Simulation summary

compound  symmetry  case  functional  remark  result  experiment
Mo3TaC2N2  R-3m  -  BLYP  -  density of states within about 0.2 eV of the Fermi level 0.561 states/eV per atom  -
NaInPH  P63mc  -  HSE06 hybrid DFT  doubtful: two programs disagree under PBEsol  lattice constant c 11.16 Å  -
CrAu2Ni  I-4m2  ε_[110] = -2.4%, uniaxial  DFT (PBEsol)  -  calculated band gap 0.00 eV  -
LaAg2Si2  I4/mmm  -  PET-OMat-S (machine-learned potential)  -  volume 19.9 Å³ per atom  volume = 19.63 Å³/atom (diffraction)
Ta3VC4  Pm-3m  +0.8% uniaxial strain along [001]  r2SCAN meta-GGA  -  density of states within about 0.2 eV of the Fermi level 0.440 states/eV per atom; energy relative to the unstrained cell 1.033 meV/atom; uniaxial stress, positive in tension 4.165 GPa  -
Ti3Nb2V2N7  R3m  at 20 gigapascals  AM05  -  density of states within about 0.4 eV of the Fermi level 0.530 states/eV per atom  -
Pt3AgCu2Al2  Pmmm  -  r2SCAN meta-GGA  -  elastic Debye temperature 334.9 K  -
WFeIr2  P4/mmm  -  DFT (PBEsol)  without LO-TO splitting  highest zone-center phonon 214 cm⁻¹  -
Cs3TaS4  I-42m  -  r2SCAN meta-GGA  -  electron effective mass 0.92 electron masses  -
ordered SnSe0.25S0.75Te  Cm  shear strain of +1.2% between the [010] and [100] directions  vdW-DF-cx  -  density of states within about 0.4 eV of the Fermi level 0.254 states/eV per atom  -
K2LaReN4  I-4  -  r2SCAN meta-GGA  -  lattice constant a 6.200 Å; lattice constant c 8.384 Å; density 4.734 g/cm³; mean distance to the nearest neighbour 2.160 Å  -
HfNb2Si2C5  R3m  under biaxial strain of -4.5% in the (0001) plane  r2SCAN meta-GGA  -  lattice constant a 3.141 Å; lattice constant c 42.88 Å; density 6.536 g/cm³; mean distance to the nearest neighbour 1.946 Å; shortest distance from C to its first shell of neighbours 1.855 Å; longest distance from C to its first shell of neighbours 2.219 Å  -
C8H6N2O2S4  P-1  -  r2SCAN+D3(BJ)  -  lattice constant a 4.744 Å; lattice constant b 5.455 Å; lattice constant c 10.59 Å; density 1.796 g/cm³; mean distance to the nearest neighbour 1.294 Å  a = 4.733, b = 5.627, c = 10.879 Å (single crystal, 298 K, single-crystal X-ray diffraction, on the paper's own axes)
Ag2ZnSnS4  C2  -  HSE06 hybrid DFT  doubtful: it includes the strain energy of another functional's geometry  energy relative to the I-42m order -20.30 meV/atom  -
TiZnGa2  P4/mmm  -  WC  -  volume 14.7 Å³ per atom  -
C22H24Se4  P-1  -  GW (G₀W₀@PBE)  -  calculated smallest direct gap 3.010 eV  -